First-principles data

orthorhombic LuMn2O5 (Pbam)
functional: r2SCAN+U
cell volume per atom: 10.7 Å^3/atom
lab value: volume = 10.65 Å³/atom (diffraction)

orthorhombic PbSnSeS (Pmn21)
functional: r2SCAN+rVV10
cell volume per atom: 26.6 Å^3/atom